DFT results

PBEsol gives a sheet of SnSiSSe3 (+1.2% biaxial strain in its plane) a strain energy per atom of 3.139 meV/atom and a mean in-plane 2D stress (positive = tensile) of 1.177 N/m.

Buckingham (force field) predicts that TiO2(B) (uniaxially strained by -2% along [010]) has a mean atomic volume of 11.8 Å^3/atom. In the lab, unstrained TiO2 (P42/mnm) shows a volume of 10.39 Å³/atom (300 K, diffraction).

PBE+rVV10L gives WSSe in #6 ((001)-plane biaxial strain: -1.2%) a calculated band-gap energy of 0.87 eV. In the lab, WSSe (P3m1) shows an optical gap of 1.84 eV (film, 1 layer, photoluminescence band centre).

PBEsol gives rutile-type SiO2 an arithmetic mean of the Voigt and Reuss shear moduli of 209.3 GPa, an E_Hill of 506.6 GPa, a single-crystal elastic constant C11 of 418.1 GPa, a single-crystal elastic constant C12 of 196.0 GPa and a single-crystal elastic constant C13 of 185.7 GPa. When it is measured, the shear modulus is 220 GPa (stishovite (rutile structure), 298 K, isotropic average), the Young's modulus is 536.2 GPa (single crystal, Hill average of measured single-crystal constants), the C11 is 453 GPa (stishovite (rutile structure), 298 K), the C12 is 211 GPa (stishovite (rutile structure), 298 K) and the C13 is 204 GPa (stishovite, Brillouin scattering).

PBE+U gives Cr2SbFeO6 in R3 a mean atomic volume of 11.4 Å^3/atom.

optB88-vdW gives Ga2TeS in #46 (remark: doubtful: it includes the strain energy of another functional's geometry) a ΔEf of -0.42 eV atom⁻¹.

LDA predicts that Co5SbO12 in #12 (sheared by +2.25% between the [010] and [001] axes) has a DOS near EF (about ±0.4 eV) of 0.704 states/eV per atom, an electron spin polarization in an energy window around EF of -48.23 % and a largest atomic spin magnetic moment of 0.509 μ_B.

PBE+D3(BJ) predicts that HfS3 in #11 (+4.5% (001) biaxial strain, out-of-plane dimension fixed) (remark: doubtful) has a mean electronic dielectric constant ε∞ of 6.905 and a directionally averaged long-wavelength refractive index of 2.628.

PBEsol gives GeBiSbS4 in #119 (at 2 GPa) an a-axis length of 5.435 angstrom, a unit-cell edge length c of 10.63 angstrom, a mass density of 5.624 g cm⁻³, an avg. NN distance rNN of 2.673 angstrom, a minimum first-shell distance around Bi of 2.718 angstrom and a longest Bi–X distance (X = first-shell neighbor) of 2.769 angstrom.

PBEsol+D3 gives Mg4S3Te in #156 (remark: without LO-TO splitting) a maximum zone-center phonon frequency (no LO-TO splitting) of 396 cm⁻¹.

r²SCAN+rVV10 gives Cd3MnTe4 in #25 (+4.5% (001) biaxial strain, out-of-plane dimension fixed) an electron effective mass of 0.12 m_e.

LDA predicts that MgNi2Zn in #225 (same cell size and shape as MgNi2Sn) has a total magnetic moment per atom of 0.00 μ_B/atom.

PET-OMat-S (machine-learned potential) gives ZrO2 in #87 an arithmetic mean of the Voigt and Reuss shear moduli of 41.04 GPa, an E_Hill of 103.2 GPa, a single-crystal elastic constant C11 of 121.0 GPa, a single-crystal elastic constant C12 of 68.01 GPa, a single-crystal elastic constant C13 of 24.47 GPa and a single-crystal elastic constant C33 of 160.4 GPa. Measurements on ZrO2 (monoclinic, P21/c) find a shear modulus of 97 GPa (polycrystal, extrapolated to zero porosity). Measurements on ZrO2 (phase not stated) find a Young's modulus of 190 GPa (298 K).

r²SCAN predicts that Nb2BAs in #194 (same cell size and shape as Nb2CAs) has a calculated band-gap energy of 0.00 eV.

LDA gives Sn2CGe in #31 (at 3 GPa) a mean atomic volume of 19.7 Å^3/atom.

GW (G0W0 from PBE) gives cubic K3Bi in Fm-3m a calculated band-gap energy of 0.68 eV.

rigid-ion Morse (force field) predicts that Sr2ZrSnO6 in I4/m (+1.5% biaxial strain in the (001) plane, other dimensions held) has a strain energy per atom of 6.431 meV/atom and an average in-plane stress (tensile positive) of 4.813 GPa.

PBEsol predicts that AuInSn in #216 has a ΔEf of -0.21 eV atom⁻¹.

SCAN gives Ca3Hf3Sn2C2 in #115 a DOS near EF (about ±0.2 eV) of 0.513 states/eV per atom.

rev-vdW-DF2 predicts that Ba2ZrPbO6 in #87 has a calculated band-gap energy of 2.26 eV.

PBEsol gives PbFCl-type BaFI (uniaxially strained by -0.8% along [100]) a lowest zone-center optical phonon frequency (negative if imaginary) of 65.90 cm⁻¹, a mean electronic dielectric constant ε∞ of 3.907 and a directionally averaged long-wavelength refractive index of 1.977.

r²SCAN predicts that GeSi4C in #156 has a DOS near EF (about ±0.2 eV) of 0.114 states/eV per atom.

HSE06@PBE gives W2S3Te in #31 a calculated band-gap energy of 1.12 eV.

HSE06 predicts that Ga3AlAs3Sb in P3m1 has a calculated minimum direct band gap of 0.425 eV.

LDA gives Sb in #225 a DOS near EF (about ±0.2 eV) of 0.681 states/eV per atom and an average Fermi velocity of 14.12 10⁵ m/s.

PBE predicts that Sn2Si3Ge5 in #44 has a calculated band-gap energy of 0.00 eV.

PBEsol predicts that Mg4STe3 in #115 ((001)-plane biaxial strain: -0.75%) has a calculated band-gap energy of 2.04 eV.

HSE03 gives an isolated sheet of GeSSe an ionization potential of 6.18 eV.

PBEsol predicts that GeBi2Sb2S7 in P3m1 has an electron effective mass of 0.21 m_e.

PET-OMat-S (machine-learned potential) gives In2GaN3 in P3m1 (-4.5% biaxial strain in the (0001) plane) a mean atomic volume of 13.7 Å^3/atom.

MACE-MPA-0 (machine-learned potential) gives Ge2Sb2SeTe4 in #8 a mean atomic volume of 31.6 Å^3/atom.

LDA gives SnGeSe2 in #6 a ΔEf of -0.28 eV atom⁻¹.